Computed values

KNa₂TlBr₂Cl₂ (P2/m) by HSE06 => density 3.600 g/cm³, mean distance to the nearest neighbour 3.034 Å, lattice constant a 7.563 Å, lattice constant b 4.351 Å, lattice constant c 7.715 Å, β of the conventional cell 109.1 °
MgTi2O4 (Cmcm) by r²SCAN => density 4.480 g/cm³, mean distance to the nearest neighbour 2.026 Å, lattice constant a 2.876 Å, lattice constant b 9.570 Å, lattice constant c 9.915 Å, mean distance from Mg to its 6 nearest neighbours 2.152 Å [experiment: MgTi2O4 (spinel, Fd-3m): density 4.05 g/cm³ (pycnometry)]
NiAuAgIn (I-4m2) by r²SCAN => density 12.17 g/cm³, mean distance to the nearest neighbour 2.835 Å, lattice constant a 4.062 Å, lattice constant c 7.909 Å, mean distance from the Ni site to its 12 nearest neighbours 2.847 Å
CrGe (P2₁3), (001) biaxial strain, ε = +1% by r²SCAN => density 7.332 g/cm³, mean distance to the nearest neighbour 2.479 Å, shortest distance from Ge to its first shell of neighbours 2.479 Å, longest distance from Ge to its first shell of neighbours 3.002 Å, strain normal to the (001) plane -0.480 %
Sr₃InO (Pm3̄m), (001) biaxial strain, ε = +2% by r²SCAN => density 4.603 g/cm³, mean distance to the nearest neighbour 2.802 Å, shortest distance from Sr to its first shell of neighbours 2.523 Å, longest distance from Sr to its first shell of neighbours 2.653 Å, strain normal to the (001) plane -2.988 %
MgCu₂GeO₄ (I4̄) by r²SCAN => density 5.064 g/cm³, mean distance to the nearest neighbour 1.874 Å, lattice constant a 4.597 Å, lattice constant c 8.937 Å, mean distance from the Cu site to its 4 nearest neighbours 2.099 Å
Rb₂NbSeI₂Br₃ (Fmm2) by r²SCAN => density 4.234 g/cm³, mean distance to the nearest neighbour 2.879 Å, lattice constant a 10.78 Å, lattice constant b 11.07 Å, lattice constant c 11.00 Å, mean distance from the I site to its first shell of neighbours 2.834 Å
NaCdAsO₄ (I4̄) by r²SCAN => density 3.965 g/cm³, mean distance to the nearest neighbour 1.849 Å, lattice constant a 4.926 Å, lattice constant c 9.471 Å, mean distance from the Cd site to its 4 nearest neighbours 2.168 Å
Hf₂TiGeO₈ (Cmm2) by r²SCAN => density 7.489 g/cm³, mean distance to the nearest neighbour 1.951 Å, lattice constant a 6.603 Å, lattice constant b 6.608 Å, lattice constant c 6.154 Å, mean distance from the Ti site to its 6 nearest neighbours 1.973 Å
CaLaZn₂As₂ (P3̄m1) by r²SCAN => density 5.663 g/cm³, mean distance to the nearest neighbour 2.684 Å, lattice constant a 4.152 Å, lattice constant c 9.025 Å, mean distance from the Zn site to its 3 nearest neighbours 2.492 Å
ordered LiGeAs₀.₅P₀.₅ (Pm) by r²SCAN => density 3.739 g/cm³, mean distance to the nearest neighbour 2.532 Å, mean distance from P to its 6 nearest neighbours 2.581 Å, mean distance from As to its 6 nearest neighbours 2.631 Å
ordered Sn₀.₅Ge₂.₅N₄ (F4̄3m), (001) biaxial strain, ε = +0.8% by r²SCAN => density 6.672 g/cm³, mean distance to the nearest neighbour 1.961 Å, shortest distance from Sn to its first shell of neighbours 2.024 Å, longest distance from Sn to its first shell of neighbours 2.024 Å, strain normal to the (001) plane -0.785 %
CaTiO3 (R3c) by r²SCAN => density 3.982 g/cm³, mean distance to the nearest neighbour 1.970 Å, lattice constant a 5.422 Å, lattice constant c 13.36 Å, mean distance from the Ca site to its 6 nearest neighbours 2.429 Å [experiment: CaTiO3 (orthorhombic phase II, Pnma): density 4.1 g/cm³ (298 K)]
alpha-Cs₃Sb₂Cl₉ (P3̄m1) by HSE06 => density 3.238 g/cm³, mean distance to the nearest neighbour 2.851 Å, lattice constant a 7.787 Å, lattice constant c 9.387 Å, mean distance from the Sb site to its 3 nearest neighbours 2.494 Å [experiment: a = 7.633, c = 9.345 Å]
MgZn₂S₂Se (Imm2) by r²SCAN => density 3.815 g/cm³, mean distance to the nearest neighbour 2.385 Å, lattice constant a 3.924 Å, lattice constant b 3.943 Å, lattice constant c 16.77 Å, mean distance from the Mg site to its 4 nearest neighbours 2.488 Å
MoPt (P4/mmm) by r²SCAN => density 15.95 g/cm³, mean distance to the nearest neighbour 2.706 Å, lattice constant a 2.706 Å, lattice constant c 4.137 Å, mean distance from the Pt site to its 12 nearest neighbours 2.780 Å [experiment: MoPt (phase not stated): density 15.7 g/cm³ (approximate)]